Computed values

ordered In0.625Ga0.375Se0.875S0.125 (space group P3m1, no. 156), +2.4% (0001) biaxial strain by HSE06+D3 → length of lattice vector a 3.991 Å, length of lattice vector c 33.30 Å, mass per unit volume 4.944 g/cc, average nearest-neighbor distance 2.580 Å, shortest Se–neighbor distance in the first coordination shell 2.529 Å, longest center-to-vertex distance in the Se coordination polyhedron 2.631 Å
PtEuGe3 (space group I4mm, no. 107) by GGA-PBEsol → length of lattice vector a 4.439 Å, length of lattice vector c 9.951 Å, mass per unit volume 9.570 g/cc, average nearest-neighbor distance 2.610 Å [measured: a = 4.463, c = 10.062 Å (293 K, Guinier powder XRD)]
CdPbSe2 (space group Pmc21, no. 26) by HSE → length of lattice vector a 4.366 Å, b-axis length 9.184 Å, length of lattice vector c 6.667 Å, mass per unit volume 5.933 g/cc, average nearest-neighbor distance 2.705 Å
InSb (space group Cmcm, no. 63), +2% (100) biaxial strain by r²SCAN → length of lattice vector a 6.027 Å, b-axis length 6.289 Å, length of lattice vector c 18.79 Å, mass per unit volume 6.618 g/cc, average nearest-neighbor distance 2.971 Å, shortest In–neighbor distance in the first coordination shell 3.014 Å [measured: unstrained InSb (cubic, F-43m): density 5.775 g/cm³ (300 K)]